{"compound": "YCu4Al8", "space_group": "I4/mmm", "system": "-1% isotropic strain within the (100) plane", "method": "PBE", "remark": "doubtful", "lattice strain Δd/d0 of the (100) planes [%]": 0.635}
{"compound": "face-centered cubic Pd", "experiment": "shear modulus 48.3 GPa, Young's modulus 121 GPa, C11 227.1 GPa (fcc, 298 K), C12 176.1 GPa (0 K, low-temperature limit), C44 71.7 GPa (fcc, 298 K)", "method": "PET-OMat-S (machine-learned potential)", "Voigt–Reuss–Hill shear modulus [GPa]": 36.20, "modulus of elasticity (Hill average) [GPa]": 101.0, "second-order elastic constant C11 [GPa]": 178.4, "second-order elastic constant C12 [GPa]": 149.6, "second-order elastic constant C44 [GPa]": 65.79}